Within HSE06, silver sulfide (Ag$_{2}$S$_{3}$) (space group C2/c, monoclinic) is found to have a cell volume per atom of 26 Å³ per atom. Within r²SCAN, gallium chromium selenide (GaCr$_{5}$Se$_{8}$) (space group C2/m, monoclinic) is found to have a cell volume per atom of 21 Å³ per atom. beta-mercury sulfide was studied in r2SCAN+rVV10, where its cell volume per atom equals 26 Å³ per atom. When it is measured, the volume is 25.05 Å³/atom (diffraction). Within r2SCAN+U+rVV10, Co-struvite (NH$_{4}$CoPO$_{4}$·6H$_{2}$O) is found to have a cell volume per atom of 8 Å³ per atom. Within r2SCAN+rVV10, InTeS (space group P21/c) is found to have a cell volume per atom of 28 Å³ per atom. Within r²SCAN, defect chalcopyrite mercury thiogallate (space group I$\bar{4}$, tetragonal) is found to have a cell volume per atom of 23 Å³ per atom. Experiment gives it a volume of 22.21 Å³/atom (diffraction). Within r²SCAN, the Y-Co-Al compound Y$_{2}$Co$_{2}$Al (space group Immm, orthorhombic) is found to have a cell volume per atom of 19 Å³ per atom. Within r²SCAN, the Ca-Pd-Sn compound CaPdSn$_{2}$ (space group Cmcm, orthorhombic) is found to have a cell volume per atom of 23 Å³ per atom.